crystal & symmetry & system & experiment & theory & remark & calculated min. direct gap [eV] \\
\hline
hexagonal ordered AlSe₀.₅S₀.₅ & P6̄m2 & - & - & DFT-LDA & - & 2.198 \\
trigonal ordered Ge₀.₂₅Si₀.₇₅ & P3m1 & P = 2 GPa & - & HSE06 hybrid DFT & - & 1.477 \\
zinc-blende magnesium selenide & - & - & band gap = 4.05 eV (zinc blende, 300 K) & r2SCAN meta-GGA & - & 3.338 \\
MoSnSi & P3212 & - & - & GGA-PBEsol & - & 0.357 \\
rock-salt BaS & Fm-3m & +0.5% biaxial strain in the (001) plane & unstrained BaS (NaCl structure, Fm-3m): smallest direct gap = 3.94 eV (2 K, at X) & GW (G₀W₀@LDA) & - & 3.723 \\
SiGe & Pmma & at 1.5 GPa & - & GW (G₀W₀@PBEsol) & - & 1.022 \\
hexagonal ordered Ge₀.₅Si₀.₅O₂ & P6₃ & - & - & LDA+U & - & 4.617 \\
tetragonal ordered In₀.₅Al₀.₅Sb & P4̄m2 & - & - & HSE06@PBE & - & 1.347 \\
rhombohedral KSn₄P₃O₁₂ & R3c & +2.4% biaxial strain parallel to (0001) & - & revTPSS & doubtful: the cells may differ in a second way, such as a distortion that only some of them made, so their differences needn't come from the stated change & 4.022 \\
tungsten ditelluride & - & 2D form, -1.5% uniaxial strain along the shortest lattice vector & - & HSE06@PBE & doubtful: the step to a band edge, which was taken from another method's bands, may not hold here & 1.857 \\
Al2InGa3Sb6 & P31m & -2.4% biaxial strain in the (0001) plane & - & DFT-LDA & doubtful: the gap is so narrow that the bands may be crossed or inverted & 0.087 \\
AgBiPCl & Pmn21 & +1.5% uniaxial strain along [100] & - & PBE0 & - & 1.556 \\
tetragonal GaAl₂SbAs₂ & I4̄m2 & - & - & r2SCAN+D3(BJ) & - & 1.511 \\
MgZnO2 & R-3m & -3% uniaxial strain along [0001] & MgZnO2 (alloy, P63mc): band gap = 4.5 eV (film) & GLLB-SC & - & 5.410 \\
monoclinic ordered GeS₀.₂₅Se₀.₇₅ & Pm & -1% biaxial strain parallel to (001) & - & HSE06@PBE & - & 1.364 \\
orthorhombic Li₂TaNbS₆ (lithium tantalum niobium sulfide) & Pmc2₁ & - & - & GGA-PBE & - & 0.599 \\